Calculated properties

Formula; Symmetry; System; Theory; Remark; Result; experiment
GeHfO4; Cmmm; -; PBE; -; formation energy -2.5 eV per atom; -
SbCoS₃; P4mm; -; rev-vdW-DF2; -; density of states within about 0.2 eV of the Fermi energy 0.743 states/eV per atom; -
L12-ordered PtFe₃; -; -2.4% biaxial strain parallel to (001); PBE; -; magnetic moment per atom 2.1 μB per atom; unstrained Fe0.75Pt0.25 (Pm-3m): saturation moment per atom 2.15 μB
ZrSiO4; F-43m; -; HSE06@PBE; -; computed E_g 6.5 eV; ZrSiO4 (amorphous): band gap 6.0 eV
Pt₂In; Fd-3m; -; PBE; -; formation energy -0.2 eV per atom; -
SnPtCuAg; F-43m; -; PBEsol; -; volume per atom 16 Å^3/atom; -
Zn₃Cd₂S₄Se; R3m; -; SCAN; -; conduction-band effective mass 0.16 m₀; -
SnCuO₂; I4mm; -; r2SCAN; doubtful; magnetic moment per atom 0.2 μB per atom; -
Pb₃Si₃N₈; Pm; -; HSE06; -; computed direct gap E_g,dir 1.345 eV; -
Ni4SiGe3; Pmn21; +3% uniaxial strain along [001]; PBEsol; -; density of states within about 0.4 eV of the Fermi energy 0.309 states/eV per atom; -
beta-quartz SiO₂; -; under uniaxial strain of +0.5% in the [1-100] direction; r2SCAN; -; "unit-cell parameter a 5.080 Å; lattice parameter c 5.530 Å; density 2.429 g/cm³; mean NN distance 1.609 Å; d_min(O–first shell) 1.609 Å; first-shell O bond distance (max.) 1.610 Å"; "unstrained SiO2 (high quartz (hexagonal), P6222): a = 5.01, c = 5.47 Å (high-temperature form); unstrained SiO2 (β-quartz, P6222): density 2.533 g/cm³"
B₄N₃P; P-6m2; -; rev-vdW-DF2; -; "arithmetic mean of the Voigt and Reuss shear moduli 60.63 GPa; E_Hill 153.2 GPa; c11 610.8 GPa; c12 207.1 GPa; c13 -0.91 GPa"; -
beta-V₂N; P-31m; under uniaxial strain of -0.5% in the [11-20] direction; PBEsol; -; computed E_g 0.0 eV; -
TaHf₂S₃Se₃; P3m1; -1.2% biaxial strain parallel to (0001); PBE+D3(BJ); -; lattice strain perpendicular to the (0001) planes 0.444 %; -
ScVSi2; Pmc21; +3% uniaxial strain along [001]; r2SCAN; -; computed E_g 0.0 eV; -
BaCdSbF; P4/nmm; -; PET-MAD-S 1.6 (machine-learned potential); -; volume per atom 26 Å^3/atom; volume 25.53 Å³/atom (200 K, diffraction)